Crystal, Space group, Case, Functional, Remark, Result, observed
Cd4ZnSe2Te3, R3m, on the lattice of Hg4ZnSe2Te3, AM05+U, -, calculated minimum vertical band gap 0.203 eV, -
BaScSiF, P4/nmm, (100) in-plane biaxial strain of +0.75%, WC, -, calculated minimum vertical band gap 0.511 eV, -
Al₅P₃As₂, Cm, 2 GPa, HSE06 hybrid DFT, -, calculated minimum vertical band gap 2.504 eV, -
InGa₂PAs₂, Imm2, -, HSE06 hybrid DFT, -, calculated minimum vertical band gap 1.091 eV, -
ZrSe2, R-3m, -, HLE17, -, calculated minimum vertical band gap 1.304 eV, ZrSe2 (P-3m1): smallest direct gap 1.61 eV
BaAg₂TiF₈, P2/m, "ε_biax = +1.5% in the (100) plane, all other strains zero", HSE06 hybrid DFT, -, calculated minimum vertical band gap 3.955 eV, -
CsZnBiF₆, P312, (10-10) in-plane biaxial strain of -1%, evGW0@PBEsol, -, calculated minimum vertical band gap 8.071 eV, -
Be₂SSe, P-4m2, uniaxial strain ∥ [110]: +0.8%, HSE06 hybrid DFT, -, calculated minimum vertical band gap 3.624 eV, -
NaSnGaF6, P312, -, LAK, -, calculated minimum vertical band gap 4.407 eV, -
Rb2Te, P4/nmm, -, HSE06 hybrid DFT, -, calculated minimum vertical band gap 2.381 eV, -
Cs₂LiSb, F-43m, -, r2SCAN+D3(BJ), -, calculated minimum vertical band gap 1.605 eV, -
CdAs2, I4122, "-3% biaxial strain in the (001) plane, other dimensions held", WC, doubtful: the gap is so narrow that the bands may be crossed or inverted, calculated minimum vertical band gap 0.766 eV, -
MgCd₂S₃, P-3m1, (0001) in-plane biaxial strain of +1.5%, TASK, -, calculated minimum vertical band gap 2.751 eV, -
ferroelectric LiNbO₃, -, uniaxial strain ∥ [0001]: -1.2%, DD-r2SCANH, -, calculated minimum vertical band gap 5.787 eV, "unstrained LiNbO3 (R3c): smallest direct gap 4.3 eV (single crystal, 298 K, direct transition)"
thortveitite-type Sc₂Ge₂O₇, -, (100) in-plane biaxial strain of -1.5%, DD-RSH-CAM, -, calculated minimum vertical band gap 8.118 eV, -
MgZn₅S₂Te₄, P3m1, 6 GPa, DFT (PBEsol), -, calculated minimum vertical band gap 0.259 eV, -
HfSnO4, Pmn21, -, DFT-LDA, -, calculated minimum vertical band gap 1.367 eV, -
Ga₅As₃Sb₂, R3m, -, HISS, -, calculated minimum vertical band gap 0.624 eV, "GaAs0.6Sb0.4 (alloy, F-43m): band gap 0.95 eV (298 K, E0 transition; flash-evaporated films and bulk samples, optical measurement)"
CuAgGa2Br8, C2, at 1.5 GPa, DFT (PBEsol), -, calculated minimum vertical band gap 1.767 eV, -
hexagonal La₂O₃, -, uniaxial strain ∥ [1-100]: +2%, HSE06 hybrid DFT, -, calculated minimum vertical band gap 5.401 eV, "La2O3 (C-form, Ia-3): optical gap 5.6 eV (film, onset of strong absorption, UV absorption edge)"
Sr₃Sc₂Au₂O₅Se₂, I4/mmm, -, r2SCAN+D3(BJ), -, calculated minimum vertical band gap 0.888 eV, -
K₂AcLaS₄, P2/m, -, HSE06 hybrid DFT, -, calculated minimum vertical band gap 3.657 eV; harmonic average of the effective mass of holes over crystal directions 0.764 m_e, -
CdSnO₃, Cmcm, at the lattice parameters of SrSnO₃, r2SCAN meta-GGA, -, calculated minimum vertical band gap 0.889 eV, unstrained CdSnO3 (Pnma): band gap 3.0 eV (powder)
BaTiS3, C2/m, -, HSEsol, -, calculated minimum vertical band gap 0.288 eV, "BaTiS3 (hexagonal, P63cm): band gap 0.3 eV (approximate value)"
ScCa₂BiO₆, R3, shear strain of +3.38% between the [0001] and [11-20] directions, WC, -, calculated minimum vertical band gap 2.458 eV, -
HfZr₂GeO₈, C2/m, -, PBE0, -, calculated minimum vertical band gap 4.597 eV, -
KNa₂PO₄, I-42m, -, HSE06 hybrid DFT, -, calculated minimum vertical band gap 6.269 eV; harmonic average of the effective mass of holes over crystal directions 4.510 m_e, -
Pb7SnS8, P4/mmm, -, r2SCAN0, "doubtful: the k-mesh, or the interpolation on it, may be too coarse", calculated minimum vertical band gap 1.198 eV, -
InGa₂B₂As₅, R3m, -, HISS+SOC, -, calculated minimum vertical band gap 0.434 eV; harmonic average of the effective mass of holes over crystal directions 0.188 m_e, -
β-HfMo2O8, C2/c, -, HISS, -, calculated minimum vertical band gap 5.363 eV, -
Pb₃SnS₄, Amm2, (001) in-plane biaxial strain of +0.8%, rVV10, -, calculated minimum vertical band gap 0.930 eV, -
SrIn₂O₄, P2₁/m, -, r2SCAN0, -, calculated minimum vertical band gap 4.767 eV, "SrIn2O4 (tunnel structure, Pnma): band gap 3.6 eV"